Crystal, Space group, Case, Theory, Calculated smallest direct gap [eV], expt.
rhombohedral Mg₃Al₂O₆, R3m, +0.8% equibiaxial strain in (0001), PBEsol, 3.569, -
rhombohedral germanium telluride, -, -, GW (G0W0@PBE), 1.092, -
orthorhombic sodium hydroxide, -, relaxed from P21/m, PBE0, 5.256, -
Tl₂AlGaSe₂Te₂, -, 2D sheet, PBE+D3(BJ), 0.812, -
Ni2In-type barium hydride, -, -, HSE06, 3.641, -
H2YGaO4, Pm, -, HSEsol, 4.846, -
InI, F-43m, -, SCAN, 2.489, -
matlockite-type SrFCl, P4/nmm, -, HSE06@PBE, 7.389, -
tetragonal Sr₂TiPbO₆, P4/mmm, at p = 7.5 GPa, PBEsol, 2.212, -
wurtzite gallium arsenide, -, -1.5% equibiaxial strain in (0001), HSE06, 1.133, "unstrained GaAs (F-43m): band gap 1.42 eV (300 K, bulk)"
tetragonal Ba₂ZrSnO₆, P4/mmm, "under uniaxial strain of +2% in the [110] direction, other dimensions fixed", PBEsol, 3.366, "unstrained BaZr0.5Sn0.5O3 (alloy, Pm-3m): band gap 4.2 eV (UV-vis diffuse reflectance at room temperature)"
tetragonal Cs₅Sr₂As₃, I4/mmm, +1.5% equibiaxial strain in (100), r2SCANh, 0.701, -
Sc4InAlN6, C2/m, -2% uniaxial strain along [001], PBE0, 2.732, -
YGaAl2N4, P-42m, -, LDA, 2.587, -
cubic BaFCl, F4̄3m, at p = 8 GPa, LDA, 6.350, -
monoclinic AlGaN₂, Cm, -, HSE06@PBE, 4.283, -